First-principles data

We ran r2SCAN on BeH₄Li₂ (space group R-3, no. 148) and found that its volume is 13.4 Å³ per atom. Experiment gives BeH4Li2 (P21/c) a volume of 8.76 Å³/atom (293 K, diffraction).
We ran PBE on GaNb₃Ti₄ (space group R-3m, no. 166) and found that its volume is 17.1 Å³ per atom.
We ran r2SCAN+rVV10 on gamma-Fe₂O₆W and found that its volume is 10.4 Å³ per atom. As measured, it has a volume of 10.59 Å³/atom (diffraction).
We ran r2SCAN on CsO₆ReSr₂ (space group Pc, no. 7) and found that its volume is 15.7 Å³ per atom.
We ran r2SCAN+U on CdNiO₂ (space group R-3m, no. 166) and found that its volume is 11.0 Å³ per atom.
When FLuS (space group Cmcm, no. 63) is calculated with PBE, the volume is 19.8 Å³ per atom. Measurements on FLuS (R-3m) find a volume of 18.72 Å³/atom (diffraction).
When Lu₂RhZn (space group Fm-3m, no. 225) is calculated with PBE, the volume is 20.0 Å³ per atom.
We ran r2SCAN+rVV10 on GeP (space group Fm-3m, no. 225) and found that its volume is 16.9 Å³ per atom. In experiments on GeP (C2/m), the volume is 20.75 Å³/atom (90 K, diffraction).
When AgCl₈Li₆ (space group Fm-3m, no. 225) is calculated with r2SCAN, the volume is 18.2 Å³ per atom.
When BeMgN₄Si₂ (space group Pmn2₁, no. 31) is calculated with r2SCAN, the volume is 9.4 Å³ per atom.
We ran r2SCAN on BC₂Na (space group C2, no. 5) and found that its volume is 9.9 Å³ per atom.
We ran PBE on CrNa₃O₈ (space group P2, no. 3) and found that its volume is 16.6 Å³ per atom.